Within DFT (LDA), Pb2FeTaO6 (P4/mmm) (+5.4% [110]/[001] shear strain) (remark: not the ground state) is found to have a mean density of states in a window of roughly ±0.2 eV centred on EF of 0.311 states/eV per atom, a spin polarization near the Fermi level of -52.67 % and a max. atomic spin moment ms of 2.762 Bohr magnetons. In the lab, unstrained Pb2FeTaO6 (alloy, R3m) shows an ordered moment of 3.08 μB (for Fe, 10 K, neutron powder diffraction).
La4Y2O9 (C2/m) (biaxial ε∥ = -2.25%, (100) plane) was studied in MACE-MPA-0+D3(BJ) (machine-learned potential), where its E_strained − E_unstrained equals 8.154 meV/atom and its average in-plane stress (σxx + σyy)/2 (tensile > 0) equals -4.152 GPa.
Y2OTe2 (P-6m2) was studied in DFT-r2SCAN, where its electron effective mass m* equals 0.54 m_e.
Within AM05, NbMo2CrN4 (P2/m) (remark: doubtful: it includes the strain energy of another functional's geometry) is found to have a heat of formation of -0.85 eV per atom.
Within DFT-PBE, Ti2MoC2Si (P63mc) is found to have a heat of formation of -0.69 eV per atom.
Within DFT-PBEsol, Ta5NbN6 (Pmm2) is found to have a theoretical bandgap energy of 0.00 eV.
LaBiGa2O6 (P4/mmm) was studied in SevenNet-l3i5 (machine-learned potential), where its atomic volume equals 11.9 Å3/atom.
LiAsSe2 (Cc) was studied in PBE+D3 (remark: doubtful: it includes the strain energy of another functional's geometry), where its heat of formation equals -0.59 eV per atom.
anhydrite (CaSO4) (Cmcm) (-0.8% biaxial strain in the (001) plane) was studied in HSE06@PBE, where its theoretical minimum direct band gap equals 8.717 eV.
Within DFT-r2SCAN, In2GaAl2Sb5 (Cm) (biaxial ε∥ = -4.5%, (001) plane) is found to have an electron effective mass m* of 0.15 m_e.
Within PET-OMat-S (machine-learned potential), GeSn5N8 (I-4) is found to have an isotropic shear modulus μ (Hill approximation) of 44.87 GPa, an E_Hill of 115.6 GPa, a C11 of 116.8 GPa, a C12 of 85.55 GPa, a C13 of 73.20 GPa and a C33 of 121.4 GPa.
LaYPt4Si4 (P4mm) was studied in PET-MAD-S 1.6 (machine-learned potential), where its lowest q = 0 optical phonon frequency ν_opt (minus sign if imaginary) equals 60.71 cm-1.
Within DFT-PBEsol, Ni8Ge3Si (Imm2) (at 6 gigapascals) is found to have a cell length a of 3.915 Å, a length of lattice vector b of 9.869 Å, a unit cell dimension c of 6.789 Å, a mass density of 9.059 g/cm^3, an avg. NN distance rNN of 2.319 Å and a minimum first-shell distance around Ni of 2.232 Å.
Within DFT-PBE, GeSi3O8 (C2/m) (uniaxial [001] strain of +2%) is found to have an electron effective mass m* of 0.42 m_e.
Within AM05, Ge3C (P3m1) is found to have a heat of formation of 0.56 eV per atom.
TiSnS4 (Imma) was studied in DFT-PBE, where its lowest q = 0 optical phonon frequency ν_opt (minus sign if imaginary) equals -138.3 cm-1.
MgReN2 (P63/mmc) was studied in DFT-PBEsol, where its theoretical bandgap energy equals 0.00 eV.
AgMn3F7 (Imma) was studied in DFT-r2SCAN, where its magnetization M equals 0.00 μB per atom.
YAlO3 (Imma) was studied in PBEsol+D3(BJ)-ATM, where its harmonic mean of the directional hole effective masses equals 0.965 m_e, its isotropic shear modulus μ (Hill approximation) equals 105.6 GPa, its E_Hill equals 270.8 GPa, its relative energy E_rel (reference: R-3c structure) equals -1.76 meV/atom and its Hill-averaged Poisson ratio equals 0.282.
Within DFT-PBEsol, chalcopyrite CuAlSe2 is found to have a harmonic mean of the directional hole effective masses of 0.314 m_e.
Pb2Si3CGe4 (R3m) was studied in DFT-PBE, where its heat of formation equals 0.50 eV per atom.
Within HSE03, an isolated sheet of InSc3SeTe5 is found to have a theoretical bandgap energy of 0.00 eV.
Within DFT-PBE, ZrNbF6 (Fm-3m) (+3% biaxial strain in the (001) plane, other dimensions held) is found to have a mean density of states in a window of roughly ±0.2 eV centred on EF of 1.183 states/eV per atom, an E_strained − E_unstrained of 25.36 meV/atom and an average in-plane stress (σxx + σyy)/2 (tensile > 0) of 6.723 GPa.
Within SevenNet-0 (machine-learned potential), Mo4BCP2 (P-3m1) is found to have a heat of formation of -0.52 eV per atom.
LiBaTiH6 (F-43m) was studied in PET-OMat-S (machine-learned potential), where its bulk modulus B equals 31 GPa.
Within DFT-r2SCAN, HfGe2TiO8 (C2/m) (biaxial ε∥ = +2%, (010) plane) is found to have an electron effective mass m* of 0.53 m_e.
nitratine (NaNO3) (R-3c) (-0.5% uniaxial strain along [11-20]) was studied in DFT-PBEsol, where its atomic volume equals 12.4 Å3/atom. Measurements on unstrained NaNO3 (R-3c) find a volume of 12.50 Å³/atom (diffraction).
Sc3InN4 (C2/m) (-0.8% biaxial strain in the (100) plane) was studied in DFT-PBE, where its electron effective mass m* equals 0.49 m_e.
Within DFT-PBEsol, CoAl (P63/mmc) (ferromagnetic (0001) planes stacked antiferromagnetically) is found to have a mass density of 5.945 g/cm^3 and an avg. NN distance rNN of 2.469 Å. As measured, CoAl (Pm-3m) has a density of 6.04 g/cm³ (given as specific gravity).
Pt2IrNiSi4 (Pm) was studied in DFT-PBE, where its minimum first-shell distance around Ni equals 2.371 Å and its longest center-to-vertex distance in the Ni coordination polyhedron equals 2.910 Å.
Within MEAM (force field), Fe13Mn3 (P4/mmm) is found to have a C44 of 114.9 GPa, a Hill-averaged Poisson ratio of 0.287, a longitudinal wave velocity of the polycrystalline aggregate of 5.931 km s⁻¹, an aggregate shear-wave velocity VS of 3.244 km s⁻¹ and a Debye temperature derived from elastic moduli of 472.7 K.
Within DFT-PBEsol, B2 MgAg (at 2 gigapascals) is found to have a cell length a of 3.253 Å, a mass density of 6.378 g/cm^3, an avg. NN distance rNN of 2.817 Å, a minimum first-shell distance around Mg of 2.817 Å, a longest center-to-vertex distance in the Mg coordination polyhedron of 2.817 Å and a relative volume change of -2.500 %. Measurements on MgAg (beta', Pm-3m) at ambient pressure find a density of 6.05 g/cm³ (single crystal, 250 K). Measurements on MgAg (CsCl type (B2), Pm-3m) at ambient pressure find a = 3.305 Å.